Computed values

compound, symmetry, case, method, remark, result, lab value
HfTe2, "P-3m1, #164", -, LDA, doubtful, avg. Fermi velocity vF 5.198 10⁵ m/s, -
In3AlP4, Pm, -, LAK, -, electron effective mass 0.15 m_0, -
Cu2GaScO4, "P-3m1, #164", -, PBEsol, -, ρ_calc 5.383 g/cc; average nearest-neighbor distance 1.884 angstrom; a 3.092 angstrom; unit-cell parameter c 11.39 angstrom; ⟨d⟩ from the Sc site to its 6 NNs 2.079 angstrom, -
HgZn4Se4Te, Imm2, -2.4% biaxial strain in the (001) plane, PBE, -, direction-averaged hole mass mh (harmonic mean) 0.114 m_0; E(ε) − E(0) 6.298 meV/atom; average of the two in-plane principal stresses (tension taken as positive) -1.593 GPa, -
FePtNi6, Pmm2, -, TPSS, doubtful: it includes the strain energy of another functional's geometry, formation energy from the elements -0.04 eV atom⁻¹, -
ordered ScSbSe1.5Te1.5, -, 2D slab, PBEsol, doubtful, conduction band minimum below the vacuum level 4.66 eV, -
BaPbRu2O6, "P4/mmm, #123", -, MACE-MPA-0 (machine-learned potential), -, second-order elastic constant C44 70.47 GPa, -
Ga2AlPAs2, "I-4m2, #119", biaxially strained by -3.6% in the (100) plane, GW (G₀W₀@PBE), -, theoretical bandgap 1.22 eV, -
FePtNi2, "P-6m2, #187", -1.2% uniaxial strain parallel to [1-100], PBE, -, DOS within ~0.2 eV of EF 1.043 states/eV per atom; avg. Fermi velocity vF 3.020 10⁵ m/s; spin polarization near EF -64.68 %; max. atomic spin moment ms 2.714 Bohr magnetons; E(ε) − E(0) 1.782 meV/atom; σ_uniaxial (tensile > 0) -3.486 GPa, -
TiNbCo4, "F-43m, #216", -, PBE, -, DOS within ~0.2 eV of EF 1.365 states/eV per atom; spin polarization near EF -14.44 %; max. atomic spin moment ms 0.463 Bohr magnetons, -
InGa3Al2N6, Cm, -1.5% biaxial strain in the (001) plane, SevenNet-0 (machine-learned potential), -, cell volume per atom 11.8 Å^3/atom, -
CaB6, "Pm-3m, #221", biaxially strained by +1.6% in the (110) plane, rVV10, -, cell volume per atom 10.4 Å^3/atom, unstrained CaB6 (Pm-3m): volume = 10.17 Å³/atom (diffraction)
ordered Mg0.75Zn0.25S, "Pm-3m, #221", biaxially strained by -1.5% in the (001) plane, PBE, -, E(ε) − E(0) 4.139 meV/atom; average of the two in-plane principal stresses (tension taken as positive) -2.649 GPa, -
AlB3N4, "C2/m, #12", biaxially strained by -1% in the (001) plane, LDA, doubtful: the cell may not be fully relaxed, theoretical bandgap 2.48 eV, -
half-Heusler GdNiSb, -, -, HSE06, -, net magnetization 2.33 Bohr magnetons per atom, -
ordered In0.2Ga0.8As, "I-4m2, #119", biaxially strained by -3% in the (110) plane, GFN1-xTB (tight binding), -, cell volume per atom 23.5 Å^3/atom, -